Simulation summary

crystal & symmetry & system & theory & remark & result & lab value \\
\hline
Hf3SSe5 & R3, No. 146 & biaxial ε_∥ = -0.5%, (0001) plane & optB88-vdW & - & average volume per atom 25.0 Å³ per atom & - \\
HfGe2SiO8 & Pm, No. 6 & - & DFT-PBEsol & - & enthalpy of formation -2.43 eV atom⁻¹ & - \\
TaSnSi & P3212 & - & PET-OMat-S (machine-learned potential) & - & enthalpy of formation -0.02 eV atom⁻¹ & - \\
rock-salt PbSe & Fm-3m & - & DFT-PBEsol & - & average volume per atom 28.3 Å³ per atom & volume 28.45 Å³/atom (120 K, diffraction) \\
Cu3Ni4Co3 & P3m1, No. 156 & biaxial ε_∥ = -1%, (0001) plane & DFT-PBEsol & - & D(E) averaged from about 0.2 eV below to about 0.2 eV above E_F 0.918 states/eV per atom; near-E_F spin polarization -56.03 %; maximum site-projected spin moment 1.736 μB; E(ε) − E(0) 3.075 meV atom⁻¹; average in-plane stress (tensile positive) -4.618 GPa & - \\
WS2 & - & freestanding sheet, ε_biax = +1.5% in plane & DFT (r2SCAN) & without LO-TO splitting & highest optical phonon frequency at Γ 428 cm-1 & - \\
Pb3Ca & Pm-3m, No. 221 & - & DFT (LDA) & - & average volume per atom 27.5 Å³ per atom & volume 29.25 Å³/atom (diffraction) \\
ZrGeSiO6 & P2, No. 3 & - & DFT-PBE & doubtful & directional harmonic mean hole mass ⟨1/m_h*⟩⁻¹ 2.572 m0 & - \\
Ga3Sc4BN8 & Pm, No. 6 & - & DFT-PBE & - & unit cell dimension a 5.903 Å; lattice parameter b 3.375 Å; lattice parameter c 9.964 Å; crystallographic density D_x 4.282 g/cc; average nearest-neighbor distance ⟨d_NN⟩ 1.902 Å; angle between the a and c axes of the conventional cell 90.25 ° & - \\
2H-AgGaO2 & P63/mmc & -2.4% biaxial strain in the (0001) plane & PBE+D3 & - & calculated bandgap energy 0.62 eV & unstrained AgGaO2 (β, cristobalite type): band gap 2.18 eV \\
Ni4CoSi10 & Immm, No. 71 & +2% (010) biaxial strain, out-of-plane dimension fixed & DFT-PBEsol & - & E(ε) − E(0) 11.05 meV atom⁻¹; average in-plane stress (tensile positive) 6.587 GPa & - \\
cubic perovskite CuKF3 & - & - & DFT-PBE & - & D(E) averaged from about 0.2 eV below to about 0.2 eV above E_F 0.344 states/eV per atom & - \\
Sn & Imma, No. 74 & - & DFT-PBEsol & - & crystallographic density D_x 7.343 g/cc; average nearest-neighbor distance ⟨d_NN⟩ 3.021 Å; unit cell dimension a 5.655 Å; lattice parameter b 5.993 Å; lattice parameter c 3.168 Å; average distance from the Sn site to its 6 nearest neighbors 3.087 Å & Sn (white tin, I41/amd): density 7.28 g/cm³ (293 K) \\
2H-AlAuO2 & - & - & DFT-PBE & - & calculated minimum vertical band gap 1.964 eV & - \\
LiF & - & uniaxial strain ε = -1% along [001] & PBEsol+D3 & - & E(ε) − E(0) 0.420 meV atom⁻¹; uniaxial stress σ (positive in tension) -1.693 GPa & - \\
Nb2VHfN4 & Pmm2, No. 25 & - & DFT-PBEsol & - & D(E) averaged from about 0.2 eV below to about 0.2 eV above E_F 0.418 states/eV per atom & - \\
ReWSe4 & P-6m2, No. 187 & in the unit cell of WReS4 & rev-vdW-DF2 & - & average nearest-neighbor distance ⟨d_NN⟩ 2.515 Å; average distance from the Se site to its 3 nearest neighbors 2.515 Å & - \\
corundum (Al2O3) & - & 10 GPa & DFT-PBE & - & unit cell dimension a 4.747 Å; lattice parameter c 12.94 Å; crystallographic density D_x 4.025 g/cc; average nearest-neighbor distance ⟨d_NN⟩ 1.849 Å; average distance from the Al site to its 6 nearest neighbors 1.907 Å & Al2O3 (hexagonal, R-3c) at ambient pressure: a = 4.763, c = 13.003 Å (single crystal); Al2O3 (trigonal, R-3c) at ambient pressure: density 3.9 g/cm³ \\
SnTaRu2 & Fm-3m, No. 225 & - & DFT-PBEsol & - & enthalpy of formation -0.26 eV atom⁻¹ & - \\
FeSi & P2_13, No. 198 & in the unit cell of RuSi & SCAN & - & net spin moment 0.85 μB per atom & unstrained FeSi (phase not stated): saturation moment per atom 0.1 μB (5 K, disordered alloy, per Fe atom, magnetisation measurements) \\
tetragonal YC2 & I4/mmm & +2% biaxial strain in the (100) plane & DFT (LDA) & - & calculated bandgap energy 0.00 eV & unstrained YC2 (I4/mmm): band gap 0 eV (a metal, no gap) \\
NiPtGe2 & Pmc2_1, No. 26 & uniaxial strain ε = +1% along [100] & DFT-PBE & - & distance from platinum to the furthest atom in its first coordination sphere 2.930 Å; average transverse strain -0.330 % & - \\
Co8Nb3Ti & P-4m2, No. 115 & - & LAK & doubtful: it includes the strain energy of another functional's geometry & enthalpy of formation -0.01 eV atom⁻¹ & - \\
NbWS4 & Cm & +1% biaxial strain in the (100) plane & DFT (LDA) & - & D(E) averaged from about 0.2 eV below to about 0.2 eV above E_F 0.432 states/eV per atom & - \\
SnNbGe2 & P-4m2 & - & RPBE & - & elastic stiffness c13 45.84 GPa; elastic stiffness c33 64.25 GPa; elastic stiffness c44 5.57 GPa; ν (Hill average) 0.441; longitudinal sound speed in the polycrystalline material 3.442 km s⁻¹; polycrystalline transverse sound velocity 1.116 km s⁻¹ & - \\
Al3GaAs4 & Amm2, No. 38 & uniaxial strain ε = -1.5% along [100] & DFT-PBEsol & doubtful: the k-mesh, or the interpolation on it, may be too coarse & mean high-frequency relative permittivity 10.43 & - \\
A-type Gd2O3 & - & - & DFT (r2SCAN) & - & calculated bandgap energy 4.16 eV & Gd2O3 (Ia-3): band gap 5.2 eV \\
Sr2FeO3F & P4/nmm & +1% biaxial strain in the (001) plane, other dimensions held & DFT-PBE & - & net spin moment 0.62 μB per atom & - \\
HfZrSi2O8 & Pm & - & DFT (r2SCAN) & - & enthalpy of formation -3.28 eV atom⁻¹ & - \\
InCuNF & P3m1, No. 156 & - & WC & - & softest optical mode frequency at q = 0 (negative if unstable) -48.80 cm-1 & - \\
In5P2As3 & Imm2 & +2% biaxial strain in the (010) plane & DFT-PBE & - & unit cell dimension a 4.397 Å; lattice parameter b 21.30 Å; lattice parameter c 6.210 Å; crystallographic density D_x 4.917 g/cc; average nearest-neighbor distance ⟨d_NN⟩ 2.634 Å; minimum first-shell coordination distance d_min of In 2.602 Å & - \\
NbZr2N3 & C2/c, No. 15 & - & PW91 & doubtful: it includes the strain energy of another functional's geometry & energy relative to the ordered Immm structure -2.061 meV atom⁻¹ & - \\